First-principles data

orthorhombic W₃Ta₃PtAg in Pmmm, orthorhombic by PET-MAD-S 1.6 (machine-learned potential) -> volume 16.6 Å³/atom
Al3GaBi4 in P-43m by DFT-PBE -> volume 33.4 Å³/atom
rhombohedral MgSiCSe in R3m, rhombohedral by DFT-PBEsol -> volume 18.4 Å³/atom
Rb3MnF6 in I4/mmm by PBE+U -> volume 19.3 Å³/atom
rhombohedral ordered In₁.₅Al₀.₅O₃ in R32, rhombohedral, R3 ordered phase, 38% dissimilar pairs by SevenNet-0 (machine-learned potential) -> volume 12.1 Å³/atom
monoclinic ordered AlP₀.₅As₀.₅ in Pm, monoclinic, under uniaxial strain of -0.8% in the [010] direction by GFN1-xTB (tight binding) -> volume 21.4 Å³/atom
rhombohedral AuInI₄ in R3̄m, rhombohedral by PBE+D3(BJ) -> volume 33.5 Å³/atom
hexagonal CsNiCl₃ in P6₃/mmc, hexagonal, under uniaxial strain of +2.4% in the [0001] direction by DFT-PBEsol -> volume 25.8 Å³/atom; vs measured: unstrained CsNiCl3 (P63/mmc): volume 25.93 Å³/atom (100 K, diffraction)
monoclinic CdHgZn₂S₄ in Cm, monoclinic, -3.6% equibiaxial strain in (010) by Stillinger-Weber (force field) -> volume 21.4 Å³/atom
Ti2Nb3N5 in C2/m, +1% uniaxial strain along [100] by DFT-r2SCAN -> volume 10.3 Å³/atom
Nb2S3Se in P-6m2, P-6m2 order with 15% unlike pairs by GFN1-xTB (tight binding) -> volume 16.4 Å³/atom
trigonal BeMgO₂ in P3m1, trigonal by SevenNet-0 (machine-learned potential) -> volume 9.6 Å³/atom